DFT results

MgAgP (P4/nmm) was studied in HSE12 (remark: without LO-TO splitting), where its top zone-centre optical mode equals 336 cm⁻¹.
Within rVV10, Hf1 Pt1 Te6 Zr1 (No. 8) (remark: without LO-TO splitting) is found to have a top zone-centre optical mode of 213 cm⁻¹.
Au1 Ir1 S4 (No. 10) was studied in DFT-PBEsol (remark: without LO-TO splitting), where its top zone-centre optical mode equals 435 cm⁻¹.
Within rVV10, CH3N3O2Se (No. 2) (P = 6 GPa) (remark: without LO-TO splitting) is found to have a top zone-centre optical mode of 3143 cm⁻¹.
Within rigid-ion Morse (force field), Ge1 O4 Zr1 (No. 14) (remark: without LO-TO splitting) is found to have a top zone-centre optical mode of 961 cm⁻¹. Experimentally, Ge1 O4 Zr1 (I41/a) has a highest zone-centre phonon of 802 cm⁻¹ (powder, Raman spectroscopy).
Within DFT (r2SCAN), Li1 Se2 Ta1 (No. 194) (lattice fixed to that of LiTaS2) (remark: without LO-TO splitting) is found to have a top zone-centre optical mode of 493 cm⁻¹.
Within DFT (r2SCAN), Br2 Cl1 H1 Tl4 (No. 10) (remark: without LO-TO splitting) is found to have a top zone-centre optical mode of 390 cm⁻¹.
Within PET-OMat-S+D3(BJ) (machine-learned potential), C10H2Cl2O2S2 (No. 14) (P = 4 GPa) (remark: without LO-TO splitting) is found to have a top zone-centre optical mode of 3225 cm⁻¹.
Mg7 S5 Se1 Te1 (No. 160) was studied in PET-OMat-S (machine-learned potential) (remark: without LO-TO splitting), where its top zone-centre optical mode equals 380 cm⁻¹.
Within MACE-MPA-0 (machine-learned potential), C4 Hf1 P1 V4 (No. 139) (remark: without LO-TO splitting) is found to have a top zone-centre optical mode of 655 cm⁻¹.
Cd1 I6 K2 Sn1 (No. 146) was studied in DFT-PBEsol (remark: without LO-TO splitting), where its top zone-centre optical mode equals 117 cm⁻¹.
C16H8N2 (No. 2) (P = 2 GPa) was studied in PET-OMat-S+D3(BJ) (machine-learned potential) (remark: without LO-TO splitting), where its top zone-centre optical mode equals 3170 cm⁻¹.
Ir1 O6 Ru2 (No. 164) was studied in MACE-MPA-0 (machine-learned potential) (remark: without LO-TO splitting), where its top zone-centre optical mode equals 554 cm⁻¹.
V4Mn5 (I4/mmm) was studied in PET-OMat-S (machine-learned potential) (remark: without LO-TO splitting), where its top zone-centre optical mode equals 363 cm⁻¹.
Within hybrid DFT (HSE06), Pd1 Ru1 Sb1 (No. 216) (remark: without LO-TO splitting) is found to have a top zone-centre optical mode of 231 cm⁻¹.
Within SevenNet-0 (machine-learned potential), RuAuF6 (R-3m) (remark: without LO-TO splitting) is found to have a top zone-centre optical mode of 628 cm⁻¹.